Simulation summary

Formula & Space group & Case & measured & Theory & Remark & Result \\
\hline
Zn$_{2}$Au$_{2}$Ba$_{3}$As$_{4}$ & P-3m1, trigonal & uniaxial strain ε = -1.5% along [1-100] & - & PBEsol & without LO-TO splitting & highest Γ-point phonon frequency 195 cm^-1 \\
rock-salt ZrN & Fm-3m & -1.2% uniaxial strain along [001] & ZrN (Fm-3m): plasma energy 7.35 eV (film, 295 K, Drude-Lorentz fit to published optical spectra), plasma energy 8.07 eV (at room temperature, by spectroscopic ellipsometry, on an epitaxial film), plasma energy 7.66 eV (film, 295 K, Drude-Lorentz fit to published optical spectra) & PBEsol & - & electronic density of states near the Fermi level (within about 0.2 eV) 0.323 states/eV per atom; avg. Fermi velocity v$_{F}$ 10.34 10⁵ m/s; ħω_p (directional average) 8.949 eV; intraband plasma frequency ω$_{p}$ (E ∥ ab) 8.929 eV; c-axis Drude plasma frequency 8.991 eV; ⟨ρλ⟩ (orientational average) 6.591 10⁻¹⁶ Ω m² \\